- SrPdH6 (space group R-3m): HSE06 energy at which optical absorption first reaches 10 per micrometre 3.637 eV, power reflection coefficient at 589 nm 15.27 %, refractive index at 589 nm 2.283, k at 589 nm 0.000, refractive index at 193 nm 1.644, k at 193 nm 1.178
- GeO2 (space group C2/m): r²SCAN electron band mass 0.53 m_e
- trigonal AlMoN2 (space group P-3m1), lattice parameters set to CrMoN2 values: LDA theoretical band gap 0.0 eV
- hexagonal ZrCo2Sb (space group P6_3/mmc): HSE06 volume per atom 15 A^3/atom
- Cr2Al (space group P-3m1), spins 120° spiral: LDA magnetization M 0.0 Bohr magnetons per atom
- thiourea (CH4N2S) (space group Pnma), pressurized to 4.5 GPa: HSE06+D3 theoretical smallest direct gap 4.309 eV
- YCo5 (space group P6/mmm): GGA-PBEsol volume per atom 13 A^3/atom; vs experiment: volume 14.02 Å³/atom (diffraction)
- Y2ZnSnO6 (space group C2/m): HSE06+BSE BSE refractive index at 589 nm 2.057